r2SCAN gives ScNi4Au (space group F-43m) a density of 10.23 g/cm³, an energy above competing phases of -23 meV/atom, a cohesive energy of 4.72 eV/atom and a states at Fermi level of 0.85 per eV per atom. r²SCAN+rVV10 predicts that KSnSb (space group P3m1) has an energy of formation of -0.42 eV per atom. r2SCAN gives CsBF4 (space group P4/nbm) (remark: without LO-TO splitting) a top optical phonon of 1082 cm⁻¹. r2SCAN predicts that BaPtAs (space group P213) has a width of the hyperbolic range of photon energy of 0.00 eV, a chroma C* of 1, a lightness L* of 69, a redness a* of 1, a yellowness b* of 1 and a least plasma energy over polarisations of 1.52 eV. r2SCAN gives Na2Dy3O(BO3)3 (space group Cm) a density of 5.49 g/cm³ and an energy above competing phases of 43 meV/atom. r²SCAN+rVV10 predicts that ScTi2B2O2 (space group R-3m) has a density of 4.82 g/cm³, an energy above competing phases of 172 meV/atom, a cohesive energy of 6.77 eV/atom and a states at Fermi level of 0.46 per eV per atom. r2SCAN gives TlCu6S4 (space group I4/mmm) a volume of 16.7 Å³ per atom. r²SCAN+rVV10 gives NaTaO3 (space group R3c) a static permittivity of 93.4. When NaTaO3 (Pnma) is measured, the static permittivity is 113.8 (polycrystal, microwave measurement at 3.52 GHz).